At the PET-MAD-S 1.6+D3(BJ) (machine-learned potential) level, a sheet of GaSe (space group P-6m2) (1 layer) shows a ΔH_f of -0.63 eV per atom. According to HSEsol, the ilmenite-type magnesium metagermanate (0001) surface (d_slab = 18.3 Å) has a calculated band gap E_g of 5.53 eV. Measurements on bulk MgGeO3 (Pbca) find an optical gap of 5.68 eV (polycrystal, 295 K, diffuse reflectance). At the DFT (PBE) level, rhombohedral ordered Ge0.6Si0.4 (space group R-3m) (remark: doubtful) shows a calculated largest E_g near the Fermi energy of 0.535 eV and a calculated ε(lowest unoccupied) − ε(highest occupied) of 0.535 eV. When Ge0.6Si0.4 (alloy, amorphous) is measured, the optical gap is 1.41 eV (film, hydrogenated alloy). According to r2SCAN+D3(BJ), a freestanding sheet of rhombohedral ordered InTe0.5Se0.5 (space group R3m) (2-layer stack) has an energy of cleavage of 0.26 J/m^2. According to TPSS, hexagonal Be2K2AsP (space group P-6m2) has a calculated largest E_g near the Fermi energy of 0.944 eV and a calculated ε(lowest unoccupied) − ε(highest occupied) of 0.944 eV. According to DFT (PBEsol), lead substituting for aluminum (PbAl) (next to 4 Al and 8 Pt) in orthorhombic Al3Pt5 (space group Pbam) (site fraction 1/12) has a unit-cell edge length a of 5.471 Å, a b-axis length of 10.93 Å, a cell length c of 3.955 Å, an average distance from the impurity site to the 12 nearest atoms of 2.864 Å and a volume change per atom of 2.742 %. According to DFT (PBE), tantalum substituting for molybdenum (TaMo) in a sheet of MoSnS4 (25% Ta doping) has a WF of 5.93 eV. According to HSE06 hybrid DFT, the pyrite-type platinum diphosphide (001) surface (d_slab = 11.4 Å) (remark: doubtful: the step to a band edge, which was taken from another method's bands, may not hold here) has an ionization energy of 5.71 eV. At the DFT (PBEsol) level, trigonal Pb3STe2 (space group P-3m1) (remark: doubtful: it includes the strain energy of another functional's geometry) shows a ΔH_f of -0.41 eV per atom. According to PBE+D3(BJ), a freestanding sheet of orthorhombic WCu2S2Se2 (space group Fmm2) (layer number N = 1) (remark: doubtful) has an ionization energy of 5.26 eV. According to DFT (PBEsol), S substituting for Br in Cs3Rb3Cl3IBr2 (space group Cmm2) (1 in 6) (remark: doubtful) has a maximum site-projected spin moment of 0.725 μB. According to DFT (PBEsol), the orthorhombic NiPdSi2 (100) surface (space group Pmn2_1) (d_slab = 5.1 Å) has a N(E) within ~0.2 eV of E_F of 0.386 states/eV per atom. According to r2SCAN meta-GGA, a neutral silicon vacancy (VSi) in rhombohedral TaZrSi2 (space group R-3m) (28-site supercell) has a mean outward displacement of first-shell atoms from the defect site of 0.059 Å and a largest displacement of a host atom of 0.086 Å. According to DFT (PBEsol), the tetragonal SnTi2N3Br (110) surface (space group P4/mmm) (d_slab = 10.8 Å) has a mean NN distance of 2.118 Å, a slab thickness between the outermost nuclei of 10.55 Å and a shortest interatomic contact of 1.917 Å. According to DFT (PBE), a (010) film of FeNiB2 (about 7 Å thick (on the ordered crystal's own axes)) has a WF of 4.47 eV. According to DFT (PBEsol), the rutile hafnium oxide (001) surface (space group P4_2/mnm) (d_slab = 6.4 Å) has an ionization energy of 6.46 eV.